Calculated properties

[GGA-PBEsol] ordered In0.875Ga0.125Se, neutral In vacancy (site 1 of 3) in a sheet, calculated in a cell of 32 atoms (remark: doubtful): electron work function = 5.24 eV
[PET-OMat-S (machine-learned potential)] Ga4InN3PSb (#8): transverse sound velocity vt of the polycrystalline aggregate = 3.002 km s⁻¹, Debye temperature from elastic wave velocities = 386.5 K
[MN15] AlAsIn5P3Sb2 (#6): theoretical band-gap energy = 1.43 eV
[GGA-PBEsol] Cs2Ga2As2O (C2/m): conduction-band effective mass = 0.27 mₑ
[HSE12s] (110)-oriented CrMo surface (#221), slab thickness = 6.3 Å: theoretical band-gap energy = 0.00 eV
[GGA-PBEsol] (0001)-oriented Hf3In3Zr surface (#176), slab thickness = 7.5 Å: electronic DOS in a window of about ±0.2 eV centered on the Fermi energy = 1.153 states/eV per atom
[HSE] RbSn2Br5 (I4/mcm): theoretical band-gap energy = 3.16 eV [experimental value: optical gap = 3.08 eV (powder, 295 K, diffuse reflectance)]
[r²SCAN] CSi3Sn (#160): formation energy from the elements = 0.46 eV per atom
[r²SCAN+rVV10] (0001)-oriented CoIr2Ti4 surface (#166), slab thickness = 13.8 Å: net magnetization = 0.16 μ_B/atom
[HSEsol] S3SeTaW (#8), two-dimensional crystal, 3 layers thick: electronic DOS in a window of about ±0.2 eV centered on the Fermi energy = 0.321 states/eV per atom
[r²SCAN] (101)-oriented Al5Ni2RuTi2 surface (#123), slab thickness = 11.4 Å: electronic DOS in a window of about ±0.2 eV centered on the Fermi energy = 0.629 states/eV per atom
[GGA-PBEsol] MnPd9Ti2 (#123), neutral B interstitial, calculated in a cell of 48 atoms: largest host-atom relaxation distance = 0.098 angstrom
[HSE06+D3] HfS4Sn (#26), two-dimensional crystal, 3 layers thick: average nearest-neighbor distance = 2.534 angstrom, thickness excluding van der Waals radii = 15.19 angstrom, avg. interlayer spacing = 6.144 angstrom
[r²SCAN] Mo2PdPt7W2 (#25): formation energy from the elements = -0.34 eV per atom
[DFT-LDA] Cu3Ni (#123), neutral O interstitial, calculated in a cell of 32 atoms: electronic DOS in a window of about ±0.4 eV centered on the Fermi energy = 0.720 states/eV per atom
[DFT-LDA] FeNi4, (100)-oriented film, around 7 Å thick, {211} surface in the parent cubic setting: electron work function = 5.19 eV
[MACE-MPA-0 (machine-learned potential)] ordered ScCo2Mg0.5Zn0.5 (#38): transverse sound velocity vt of the polycrystalline aggregate = 2.864 km s⁻¹, Debye temperature from elastic wave velocities = 396.2 K
[r²SCAN] La2O6SnSr (#14): theoretical Eg^dir = 2.459 eV
[GGA-PBEsol] MgZn3STe3 (Pm): bulk modulus B = 50 GPa
[DFT-LDA] AuPt2, (0001)-oriented film, slab thickness ca. 14 Å, Miller indices {111} in the underlying cubic lattice, Ir substitution at the outermost Pt positions: electronic DOS in a window of about ±0.2 eV centered on the Fermi energy = 1.696 states/eV per atom
[GGA-PBEsol] S2Se2TaW, neutral Se vacancy (next to 1 Ta and 2 W) in a sheet, 36-site supercell, all Δμ = 0 relative to the elemental phases (remark: doubtful: the cell isn't fully relaxed): defect formation enthalpy ΔHf = 2.68 eV
[r²SCAN+D3(BJ)] ordered In0.25Ga0.75As (#156), neutral In-on-As antisite defect (site 2 of 4), 32-site supercell, all Δμ = 0 relative to the elemental phases (remark: doubtful): defect formation enthalpy ΔHf = 2.07 eV
[GGA-PBEsol] Hf2TaS3Se3, sheet: lattice parameter a = 6.145 angstrom, thickness excluding van der Waals radii = 3.092 angstrom
[r²SCAN] (100)-oriented PtSi2 surface (#58), slab thickness = 11.3 Å: electronic DOS in a window of about ±0.2 eV centered on the Fermi energy = 0.459 states/eV per atom